crystal & space group & case & experimental value & method & remark & result \\
\hline
CsFeO6I & P312 & at 5 GPa & - & PBEsol+U & - & maximum atom-resolved spin moment 3.505 μ_B \\
orthorhombic GeClF₃ & Cmc2₁, No. 36 & at 3 GPa & - & HSE06+D3 & - & computed band gap E_g 6.24 eV \\
tetragonal Ti₄CuAl & P4/mmm, No. 123 & biaxially strained by +1.5% in the (110) plane & - & DFT-r2SCAN & - & volume per atom 16.2 Å³/atom \\
CoMn2NbO6 & P1 & - & - & DFT-PBEsol & - & volume per atom 10.4 Å³/atom \\
rhombohedral Ca₂BiSbO₆ & R3̄, No. 148 & - & - & DFT-r2SCAN & - & formation energy from the elements -2.27 eV/atom \\
4H-ZnS & P63mc & +1% biaxial strain in the (11-20) plane & unstrained ZnS (4-layer polytype, P63mc): volume 19.81 Å³/atom (diffraction) & Stillinger-Weber (force field) & - & volume per atom 19.9 Å³/atom \\
hexagonal Ti₃Sn & P6₃/mmc, No. 194 & lattice parameters set to Hf₃Sn values & - & DFT-r2SCAN & - & computed band gap E_g 0.00 eV \\
trigonal MnNiTe₂O₈ & P3̄m1, No. 164 & - & - & DFT-HSE06 & doubtful: two programs disagree under PBEsol & computed band gap E_g 1.90 eV \\